First-principles data

| Formula | Space group | Case | Method | Remark | Result | measured |
|---|---|---|---|---|---|---|
| rhombohedral SbSe₂ | #166 | - | HSE12s | - | theoretical band gap 0.0 eV | - |
| C4H5BrN2O | P-1 | at 1 GPa | DFT-LDA | - | volume 9 Å³/atom | C4H5BrN2O (P-1) at ambient pressure: volume 11.53 Å³/atom (293 K, diffraction) |
| tetragonal CaPdAgSi₂ | #119 | - | PET-OMat-S (machine-learned potential) | - | shear modulus (Hill average) 37.58 GPa; Young's modulus (Hill average) 99.27 GPa; elastic constant C11 141.8 GPa; elastic constant C12 46.05 GPa; elastic constant C13 77.61 GPa; elastic constant C33 155.7 GPa | - |
| trigonal Y₂Ni₄In₃ | #164 | - | AM05 | doubtful: it includes the strain energy of another functional's geometry | formation energy -0.3 eV/atom | - |